AlLa2O7Ta (No. 65)
functional: DFT (PBE)
volume: 14.7 Å³/atom

InLiO (No. 47), under 9 GPa pressure
functional: PET-OMat-S (machine-learned potential)
volume: 12.3 Å³/atom

Mg4SSe3 (No. 221)
functional: DFT (PBE)
volume: 20.1 Å³/atom

CuAu-ordered InGaSb2 (P-4m2)
functional: DFT (PBE)
volume: 33.2 Å³/atom

GePbPt2 (No. 31)
functional: DFT-LDA
volume: 18.4 Å³/atom

AlAu3 (No. 221)
functional: EAM (force field)
volume: 17.0 Å³/atom

SiO2 (P6222), +0.5% biaxial strain in the (0001) plane
functional: Tersoff (force field)
volume: 14.3 Å³/atom
measured: unstrained SiO2 (P6222): volume 13.23 Å³/atom (diffraction)

MoW7 (No. 115), +1% axial strain in the [110] direction
functional: PET-MAD-S 1.6 (machine-learned potential)
volume: 16.2 Å³/atom

GeIn2O7Si (No. 8), biaxial ε_∥ = +1.6%, (100) plane
functional: SevenNet-0 (machine-learned potential)
volume: 13.1 Å³/atom

RbYTe2 (P63/mmc)
functional: MACE-MPA-0 (machine-learned potential)
volume: 38.2 Å³/atom

MgO3Si ilmenite, biaxial ε_∥ = -1%, (0001) plane
functional: rigid-ion Morse (force field)
volume: 9.1 Å³/atom
measured: unstrained MgO3Si (R-3): volume 8.75 Å³/atom (diffraction)

cubic perovskite O3PbSn, starting symmetry: Pmmm
functional: MACE-MPA-0 (machine-learned potential)
volume: 14.0 Å³/atom
measured: O3PbSn (Fd-3m): volume 15.39 Å³/atom (diffraction)

AuPt (No. 221)
functional: DFT (PBE)
volume: 16.8 Å³/atom

CSi3 (No. 156), under 1.5 GPa pressure
functional: MACE-MPA-0 (machine-learned potential)
volume: 14.4 Å³/atom

HfO4Zr (No. 115), biaxial ε_∥ = -2%, (001) plane
functional: AM05
volume: 10.7 Å³/atom

Fe2LaO6Sr (No. 123), -1% axial strain in the [001] direction
functional: MACE-MPA-0 (machine-learned potential)
volume: 12.2 Å³/atom

CdMgO8Si2Zn2 (No. 5)
functional: r2SCAN meta-GGA
volume: 12.0 Å³/atom

TaVO5 (Cm), +3% uniaxial strain along [100]
functional: DFT (PBEsol)
volume: 13.0 Å³/atom
measured: unstrained TaVO5 (Pnma): volume 16.19 Å³/atom (diffraction)

HfO8Zr3 (No. 38), biaxial ε_∥ = -2%, (001) plane
functional: DFT (PBE)
volume: 11.1 Å³/atom

Ir3LaSi2 (No. 191)
functional: DFT (PBEsol)
volume: 16.6 Å³/atom

Cd2Te3Zn (No. 156), biaxial ε_∥ = -1.2%, (0001) plane
functional: DFT (PBEsol)
volume: 31.7 Å³/atom

GeSi3C4 (Cm), -2% biaxial strain in the (001) plane
functional: PET-MAD-S 1.6 (machine-learned potential)
volume: 10.8 Å³/atom

MgPb (No. 51), biaxial ε_∥ = +1.5%, (001) plane
functional: DFT (PBE)
volume: 27.4 Å³/atom

TaCo2 (Fd-3m)
functional: DFT (PBEsol)
volume: 12.2 Å³/atom
measured: volume 12.59 Å³/atom (diffraction)